First-principles data

| Crystal | Space group | Case | Method | Remark | Result | experiment |
|---|---|---|---|---|---|---|
| Au3Hg2In3Te8 | P-4 | on the lattice of Ag3Hg2In3Te8 | r2SCAN+rVV10+SOC | doubtful: so small a gap may close between the k-points | computed VBM–CBM gap 0.02 eV | - |
| HfTaNbC3 | I4mm | - | r2SCAN+D3(BJ)+SOC | - | computed VBM–CBM gap 0.00 eV | - |
| MnZnSn2O6 | R3 | - | DFT-HSE06 | - | computed VBM–CBM gap 2.01 eV | - |
| Sr2AlNbO6 | Fm-3m | -0.5% biaxial strain in the (110) plane | DFT-r2SCAN | - | lowest zone-center optical phonon frequency (negative if imaginary) 26.65 1/cm; mean electronic dielectric constant ε_∞ 4.238; n_∞ (orientational average) 2.059 | - |
| BeZnGe2Bi4 | I-4 | - | MS2 | - | near-Fermi-level density of states (DOS, window half-width ≈ 0.2 eV) 0.089 states/eV per atom | - |
| ordered TiS0.5Se0.5Te | R3m | - | DFT-PBEsol | doubtful: it includes the strain energy of another functional's geometry | ΔE_f -0.87 eV per atom | - |
| ordered Cd0.25Hg0.25Zn0.5Se | I-4 | - | DFT-PBEsol | - | B_0 58 GPa | - |
| GaS | R-3m | -0.5% uniaxial strain along [0001] | HSE06+D3(BJ) | - | computed VBM–CBM gap 2.38 eV | GaS (3-layer polytype, R-3m): band gap = 2.55 eV (film, room-temperature photoluminescence) |
| RuAl3 | Cmcm | - | BLYP | - | volume per atom 16.0 Å3/atom | - |
| Be2TeO | P-4m2 | - | DFT-r2SCAN | - | near-Fermi-level density of states (DOS, window half-width ≈ 0.4 eV) 0.110 states/eV per atom | - |
| SrPbHf2O6 | Imm2 | - | MACE-MPA-0 (machine-learned potential) | - | lowest zone-center optical phonon frequency (negative if imaginary) 41.15 1/cm | - |
| Rb4HCl3 | Pm-3m | - | DFT-r2SCAN | - | mass density 2.667 g/cc; mean NN distance 3.270 Å; unit-cell edge length a 6.540 Å; average distance from Cl to its 6 nearest neighbors 3.270 Å; average distance from H to its 6 nearest neighbors 3.270 Å | - |